{"formula": "GaSb2Se", "sg": "C2/m, monoclinic", "case": "C2/m symmetry prior to optimization", "xc": "DFT (r2SCAN)", "mean atomic volume [Å³/atom]": 32.8}
{"formula": "Pb2MgNSb", "sg": "P4/mmm, tetragonal", "xc": "OFR2", "mean atomic volume [Å³/atom]": 22.5}
{"formula": "ZrV2CrC4", "sg": "R3m, rhombohedral", "xc": "MACE-MPA-0 (machine-learned potential)", "mean atomic volume [Å³/atom]": 9.7}
{"formula": "Ni3Te4", "sg": "C2/m, monoclinic", "xc": "DFT (r2SCAN)", "mean atomic volume [Å³/atom]": 20.3}
{"formula": "La2YO2", "sg": "I4/mmm, tetragonal", "xc": "DFT (r2SCAN)", "mean atomic volume [Å³/atom]": 29.4}
{"formula": "Mg3Zn2STe4", "sg": "R3m", "xc": "DFT (r2SCAN)", "mean atomic volume [Å³/atom]": 29.6}
{"formula": "L10 AuCu", "sg": "P4/mmm, tetragonal", "case": "-0.8% uniaxial strain parallel to [110]", "xc": "EAM (force field)", "remark": "doubtful: it relaxed to a cell whose proportions differ from the given one's by over 8%", "mean atomic volume [Å³/atom]": 14.1, "experiment": "unstrained AuCu (P4/mmm): volume = 14.39 Å³/atom (diffraction)"}
{"formula": "LuWN3", "sg": "C2/m, monoclinic", "xc": "DFT (r2SCAN)", "mean atomic volume [Å³/atom]": 13.9}
{"formula": "TiSiC2", "sg": "R3m, rhombohedral", "case": "ordered R3m structure with 38% unlike-atom pairs", "xc": "PET-OMAD-S (machine-learned potential)", "mean atomic volume [Å³/atom]": 11.6}
{"formula": "TiWMoCo", "sg": "Imm2, orthorhombic", "case": "-0.5% uniaxial strain parallel to [010]", "xc": "EAM (force field)", "mean atomic volume [Å³/atom]": 15.3}
{"formula": "Sc2CuC2", "sg": "C2/m", "xc": "DFT (r2SCAN)", "mean atomic volume [Å³/atom]": 13.8}
{"formula": "Be3Hg2Zn3S8", "sg": "P3m1", "xc": "PET-OMat-S (machine-learned potential)", "mean atomic volume [Å³/atom]": 19.4}